First-principles data

DFT-LDA run on SnGeO4(001) slab (#47), 9.8 Å thin film finished: E_vac − E_CBM = 6.0 eV
HSE06+D3(BJ) run on Sn3Pt2S10 (#12), two-dimensional (2D) nanosheet, number of layers: 1 (remark: doubtful) finished: electron band mass = 0.59 mₑ
optPBE-vdW run on Ni9Ag2AuC3 (#164) finished: net magnetization = 0.1 μB per atom
r²SCAN run on Cs2K2ZnSb2 (#166), Te substituting for Sb (Te(Sb)), sublattice concentration 1/8 finished: lattice constant a = 6.366 Å, length of lattice vector c = 28.95 Å, relative variation of the volume per atom = 1.790 %
GGA-PBEsol run on Ba4Mg5La (#123) finished: mean density of states in a window of roughly ±0.4 eV centred on EF = 0.994 states/eV per atom
PET-OMAD-S (machine-learned potential) run on Tl2WBr6 (I4/m) finished: bulk modulus K = 18 GPa
GGA-PBEsol run on chalcopyrite ZnGeP2 (I-42d), Se substituting for Zn, 1 in 8 finished: calculated largest energy gap near the Fermi level = 0.811 eV, calculated ε(lowest unoccupied) − ε(highest occupied) = 0.811 eV; vs lab value: undoped ZnGeP2 (I-42d): band gap = 2.0 eV (single crystal, absorption edge and electroreflectance)
BEEF-vdW run on CuAuO2 (#11) (remark: doubtful: it includes the strain energy of another functional's geometry) finished: E_form = -0.2 eV per atom